Calculated properties

hexagonal KMgP (P6₃/mmc) was studied in r2SCAN+rVV10, where its volume equals 27.0 Å³/atom. Within HSE06 hybrid DFT, orthorhombic PbHfO₃ (Amm2) is found to have a volume of 14.2 Å³/atom. Measurements on PbHfO3 (Pbam) find a volume of 14.10 Å³/atom (100 K, diffraction). cubic ThMn₂Al₂₀ (Fd3̄m) was studied in r2SCAN meta-GGA, where its volume equals 16.3 Å³/atom. rhombohedral ZnHfF₆ (R3̄) was studied in r2SCAN meta-GGA, where its volume equals 14.5 Å³/atom. tetragonal Li₂PdH₂ (I4/mmm) was studied in r2SCAN meta-GGA, where its volume equals 9.8 Å³/atom. trigonal Na₂HfF₆ (P3̄1m) was studied in PBE0, where its volume equals 14.1 Å³/atom. trigonal InGaTeO₆ (P312) was studied in HSE06 hybrid DFT, where its volume equals 11.4 Å³/atom. cubic LaSb₃ (Pm3̄m) was studied in DFT (PBE), where its volume equals 28.4 Å³/atom. Within r2SCAN+rVV10, K3TaSe4 (Pnma) is found to have a volume of 31.9 Å³/atom. Within r2SCAN meta-GGA, cubic antiperovskite PdCu₃N is found to have a volume of 11.3 Å³/atom. NaLaSnSe4 (P21) was studied in r2SCAN meta-GGA, where its volume equals 31.4 Å³/atom. hexagonal SrAuGe (P6̄m2) was studied in r2SCAN meta-GGA, where its volume equals 25.3 Å³/atom. Within DFT (PBEsol), cubic RuIrP (F4̄3m) is found to have a volume of 13.9 Å³/atom. Within r2SCAN+rVV10, trigonal Ti₂O₂N (P3̄m1) is found to have a volume of 10.4 Å³/atom. CaSn3F8 (Ia-3) was studied in r2SCAN+rVV10, where its volume equals 17.6 Å³/atom. Within r2SCAN meta-GGA, orthorhombic Nb₂O₃BrCl₃ (Pna2₁) is found to have a volume of 24.7 Å³/atom.